DFT results

Calculations on a (110)-oriented surface of monoclinic Al₂Mg₉P₈ (Cc) with r2SCAN yield a surface energy per unit area of 0.72 J/m^2. Calculations on orthorhombic Hf₃Ge₂As₄ (Pnma) with r2SCAN+rVV10 yield a calculated band gap of 0.00 eV. Calculations on trigonal Be₆BN₄ (P3m1) with r2SCAN yield a mass density of 2.68 g/cc, an E_hull (compound itself excluded from the hull) of 156 meV atom⁻¹, an energy of cohesion of 5.32 eV per atom and a DOS(EF) of 0.03 per eV per atom. Calculations on the (107) surface of Ti2Au (I4/mmm) with r2SCAN yield a surface energy per unit area of 1.93 J/m^2. With r2SCAN, we obtain for Zr2Ag2Al (P4mm) a heat of formation of -0.20 eV per atom. With r2SCAN, we obtain for rhombohedral HfPbS₃ (R3c) a heat of formation of -1.29 eV per atom. Calculations on monoclinic Al₂₆O₄₀ (C2/m) with r2SCAN yield a mass density of 3.44 g/cc, an E_hull (compound itself excluded from the hull) of 53 meV atom⁻¹ and an energy of cohesion of 6.34 eV per atom. Calculations on triclinic InMg₃LiTeSe₄ (P1) with evGW0 from r2SCAN yield an evGW0 direct band gap of 3.87 eV. Calculations on MoBeB (P63/mmc) with LDA yield a heat of formation of -0.43 eV per atom. With r2SCAN+rVV10, we obtain for the (302) surface of CdSiP2 (P41212) a surface energy per unit area of 0.85 J/m^2. With HSE06 with spin-orbit coupling, we obtain for monoclinic CdAg₂GeSe₄ (Pc) a difference between the direct and fundamental band gaps (HSE06+SOC) of 0.00 eV and a spin–orbit lowering of the HSE06 gap Eg of 0.09 eV. With DD-RSH-CAM with spin-orbit coupling, we obtain for monazite-type strontium selenate an offset of the lowest direct gap above the band gap calculated with DD-RSH-CAM of 0.03 eV. With r2SCAN+rVV10, we obtain for a (311)-oriented surface of cubic ordered TaPtIn₀.₇₅Ga₀.₂₅ (P-43m) (remark: may be polar) a surface energy per unit area of 2.40 J/m^2. Calculations on cubic CrCuK₂F₆ (Fm-3m) with HSE06 (remark: the magnetic order is undecided) yield a largest local moment of 2.44 μB, a saturation magnetisation μ_0M_s of 0.00 T and an E(lowest non-FM order) − E(FM) of -1 meV per magnetic atom. Calculations on tetragonal NiCo₈Ta₃ (P4/mmm) with r2SCAN yield a cell volume per atom of 11.8 A^3/atom. Calculations on monoclinic MoK₂O₃S (C2/m) with r2SCAN yield a net magnetic moment μ of 0.00 μ_B/atom. With r2SCAN, we obtain for a (0001)-oriented surface of hexagonal W₁₉KN₃₀ (P-62m) a surface energy per unit area of 0.41 J/m^2. Calculations on monoclinic CuPrS₂ (P2₁/c) with r2SCAN+rVV10 yield a shear modulus G of 43 GPa and a Young's modulus E of 109 GPa. Calculations on a neutral N vacancy in Mn4TiN5 (I4/mmm) with r2SCAN yield a net moment change per monovacancy (ΔM_vac) of 0.38 μB. Calculations on BaSi2O5 (C2/c) with HSE06 yield a calculated band gap of 6.57 eV. Calculations on a (010)-oriented surface of monoclinic Be₂BPN₄ (P2₁/c) with r2SCAN yield a surface energy per unit area of 1.23 J/m^2. Calculations on rhombohedral Sn₂In₃Cu₃Pt₂Hf₅ (R3m) with r2SCAN+rVV10 yield a heat of formation of -0.56 eV per atom. With the study of a defect (r2SCAN+rVV10, against HSE06's band edges), we obtain for H at an interstitial site in orthorhombic Be₂PoTe (Pmc2₁) a ΔHf of the defect at EF = E_VBM + Eg/2 in its most favorable growth limit of 1.29 eV. With r2SCAN, we obtain for a neutral O vacancy in LuSc(BO3)2 (R-3) (O-rich) a formation energy of 6.87 eV. With r2SCAN, we obtain for a (100)-oriented surface of cubic Si₃As₂H₆ (I2₁3) (remark: perhaps lowered by a distortion) a surface energy per unit area of 0.34 J/m^2. With r2SCAN+rVV10, we obtain for Sr2La2Se5 (P-3m1) a mass density of 4.91 g/cc, an E_hull (compound itself excluded from the hull) of 113 meV atom⁻¹ and an energy of cohesion of 5.14 eV per atom. Calculations on orthorhombic Sn₂ZrO₆ (Cmmm) with HSE06 yield a calculated smallest direct gap of 3.40 eV, a calculated band gap with SOC of 3.41 eV, a mass density of 6.38 g/cc and an E_hull (compound itself excluded from the hull) of 23 meV atom⁻¹. Calculations on a (100)-oriented surface of defect chalcopyrite zinc indium telluride with r2SCAN+rVV10 yield an ionisation potential from a semi-local functional of 5.82 eV and a χ (semilocal DFT) of 4.45 eV. Calculations on triclinic ordered Hf₀.₂₅Zr₀.₇₅O₂ (P-1) with HSE06 yield a calculated band gap of 5.29 eV. Calculations on CaLaAl3S7 (P21) with an estimate of Ce³⁺'s light (PBEsol ΔSCF and a learned potential's force constants) yield an estimated ΔE_Stokes(Ce³⁺) of 0.21 eV and an estimated bandwidth of each component of the Ce³⁺ emission doublet at 300 K of 177 meV. With r2SCAN, we obtain for cubic Al₃Mn₂ (P4₁32) a largest local moment of 2.67 μB, a saturation magnetisation μ_0M_s of 0.00 T, a magnitude of the spin polarization at the Fermi level of 0.00 % and an E(lowest non-FM order) − E(FM) of -131 meV per magnetic atom. Calculations on orthorhombic Sn₂GaIr (Cmce) with r2SCAN yield a net magnetic moment μ of 0.00 μ_B/atom.